1. CsPb₂Cl₅ (cesium lead chloride) in Immm, (100) facet, 10.8 Å film: HSEsol theoretical band gap 4.1 eV [experimental value: bulk CsPb2Cl5 (tetragonal layered, I4/mcm): optical gap 4.27 eV (optical absorption)]
2. Fe2Pt2PdMn3 in C2/m: HSE06 hybrid DFT theoretical band gap 0.0 eV
3. Cu₈Si (copper silicide) in I4/mmm, (100) facet, 11.3 Å film: HSE06 hybrid DFT theoretical band gap 0.0 eV
4. intermetallic Ta₅MoPt₁₀ in Immm: HSE06 hybrid DFT theoretical band gap 0.0 eV
5. GdPtSi in I41md, (110) surface, 5.8 Å film: HSE06 hybrid DFT theoretical band gap 0.0 eV
6. (010)-oriented ordered Mg₀.₅Zn₀.₅Se₀.₇₅Te₀.₂₅ surface in Cm, 10.4 Å film: HISS theoretical band gap 3.5 eV
7. CaMnNiP₂ (calcium manganese nickel phosphide) in I4̄m2, (100) facet, 5.7 Å film: r2SCAN meta-GGA theoretical band gap 0.0 eV
8. Pb4O2SBr2 in C2/m, (010) surface, 6.1 Å film: HSE06 hybrid DFT theoretical band gap 2.3 eV
9. Cu₂NiO₃ (copper nickel oxide) in Pmmn: HSE06 hybrid DFT (remark: not the ground state; doubtful) theoretical band gap 1.4 eV
10. intermetallic Mn₂Ni₃Cu₃ in R32: r2SCAN meta-GGA theoretical band gap 0.0 eV
11. TiNb₂Ge₂ (titanium niobium germanide) in P4/mbm, (100) facet, 13.5 Å film: r2SCAN meta-GGA theoretical band gap 0.0 eV
12. SrAg2Te2 in I4/mmm, (100) surface, 4.2 Å film: HISS theoretical band gap 1.3 eV
13. Sr₂CuAsO in P2₁/m: HSE06 hybrid DFT theoretical band gap 1.4 eV
14. intermetallic Zr₃NbPd₂, thin (110)-oriented layer, about 10 Å thick ({110} on the underlying cubic axes), with Cu for the outermost Pd: r2SCAN meta-GGA theoretical band gap 0.0 eV
15. intermetallic BaPt₄Al₄, thin (101)-oriented layer, about 8 Å thick (on the ordered crystal's own axes), with In for the outermost Al: HISS+SOC theoretical band gap 0.0 eV
16. intermetallic ScIr₂Co in C2/m: PBEsol+DMFT theoretical band gap 0.0 eV
17. (110)-oriented ScSbSe surface in P4/nmm, 5.4 Å film: HISS theoretical band gap 0.0 eV
18. BiTeSe₄ in P1̄, 2D sheet, 3 layers: HSEsol theoretical band gap 0.0 eV
19. TaWMo₂C₄ (tantalum tungsten molybdenum carbide) in P3m1, (112̄0) facet, 7.3 Å film: r2SCAN meta-GGA theoretical band gap 0.0 eV
20. Mg₃ZnCd₂S₄Se₂ in P1: DFT-LDA theoretical band gap 1.8 eV
21. (101)-oriented intermetallic ZrW₄Mo₅ surface in P4/mmm, 9.3 Å film: HISS theoretical band gap 0.0 eV
22. Pu2Ni2In in P4/mbm: HSE06 hybrid DFT (remark: not the ground state) theoretical band gap 0.0 eV
23. intermetallic Ti₂Co₃Pt₃ in R3̄m: PBEsol+DMFT theoretical band gap 0.0 eV
24. tin monoarsenide, thin (101̄0)-oriented layer, about 10 Å thick, with P for the outermost As: HSE06 hybrid DFT theoretical band gap 0.0 eV
25. TiNb5W2Co4 in I4/mmm: HSE06 hybrid DFT theoretical band gap 0.0 eV
26. YNi2Zn in Pmma, (001) surface, 6.5 Å film: r2SCAN meta-GGA theoretical band gap 0.0 eV
27. (100)-oriented ordered In₀.₂₅Ga₀.₂₅Al₀.₅P surface in I4̄2m, 11.1 Å film: r2SCAN meta-GGA theoretical band gap 1.5 eV
28. intermetallic PtCu₂Al₂ in P3m1: HSE06 hybrid DFT theoretical band gap 0.0 eV
29. RbKCaH4 in I4mm, (100) surface, 11.0 Å film: HSE06 hybrid DFT theoretical band gap 3.9 eV
30. samarium oxide fluoride in R3̄m: r2SCAN meta-GGA (remark: doubtful: the run may have ended in a false, metastable or unconverged electronic or spin state) theoretical band gap 0.0 eV
31. ordered Mg₀.₂₅Cd₀.₁₂₅Hg₀.₆₂₅S in I4̄2m: r2SCAN50 theoretical band gap 3.7 eV
32. CrGeO₄ in I4₁md: HSE03 (remark: doubtful) theoretical band gap 0.9 eV